First-principles data

Formula & Space group & Method & Cell volume per atom [A^3/atom] & measured \\
\hline
sodium lutetium fluoride NaLuF₄ & P2₁/m & r²SCAN & 13.5 & - \\
ZnH2 & P42/mnm & r²SCAN & 8.5 & - \\
scandium selenide Sc₂Se₃ & Fddd & r²SCAN & 24.2 & - \\
Tl₂AgAl₃Si₃O₁₂ & P6₃ & r²SCAN & 14.9 & - \\
NOF₃ & Cc & r2SCAN+rVV10 & 12.3 & - \\
tantalum manganese iron antimonide Ta₉MnFe₁₀Sb₁₀ & P-4m2 & r²SCAN & 17.2 & - \\
KHf2SbSe6 & P-31m & r²SCAN & 31.7 & - \\
Ge₂SiAs & R-3 & r2SCAN+D4 & 22.5 & - \\
Ti7Ta5C9 & Cm & r²SCAN & 11.7 & - \\
tungsten molybdenum rhenium carbide W₂MoReC₄ & Amm2 & r²SCAN & 10.3 & - \\
Bi₂TeSe₂ & R3m & r²SCAN & 32.2 & Bi2TeSe2 (R-3m): volume = 29.43 Å³/atom (diffraction) \\
potassium mercury tin telluride K₂HgSnTe₄ & I-42m & r2SCAN+rVV10 & 33.8 & - \\
LuMgHgAuS₄ & P2/m & HSEsol & 24.1 & - \\
Mg₁₄Ti₇O₁₂N₉ & P-3m1 & PBEsol & 9.4 & - \\
CsLaNi3Hf2Te6 & P31m & r²SCAN & 35.3 & - \\
lutetium bismuth aluminum telluride LuBiAlTe₃ & P-3m1 & r2SCAN+D4 & 34.3 & - \\
BaGaGeSi₄ & Pnma & r²SCAN & 21.1 & - \\
GeClF2 & I4/mcm & r2SCAN+rVV10 & 17.8 & - \\
hafnium zirconium oxide HfZr₂O₃ & P-31m & r²SCAN & 12.6 & - \\
Y2GaAl5 & Amm2 & r²SCAN & 19.5 & - \\
cesium calcium phosphide Cs₄CaP & P4/nmm & r²SCAN & 70.8 & - \\
Cs₃AgZnGaSb₃ & Pmn2₁ & HSE06+D3 & 31.3 & - \\
CsInWO₄Br₂ & C2/m & HSE06 & 25.2 & - \\
K2CdSnTe2Se2 & Fmm2 & HSE06 & 32.8 & - \\
AuAlSnTe4 & I-4 & r²SCAN & 33.2 & - \\
zinc phosphide Zn₃P₂ & I-42d & r²SCAN & 18.1 & Zn3P2 (P42/nmc): volume = 18.59 Å³/atom (diffraction) \\
HfTi3TaN5 & Cm & r²SCAN & 10.2 & - \\
Ba₂Al intermetallic & C2/m & vdW-DF3-opt2 & 45.1 & - \\
AsTe₂ & P2₁/c & r2SCAN+D4 & 31.7 & - \\
Li4Mg2GaAl & Cmm2 & r²SCAN & 17.4 & - \\
orthorhombic Bi₂SiO₅ & Cmc2₁ & r2SCAN+rVV10 & 13.7 & - \\
chalcopyrite BeGeAs₂ & - & r2SCAN+rVV10 & 19.6 & - \\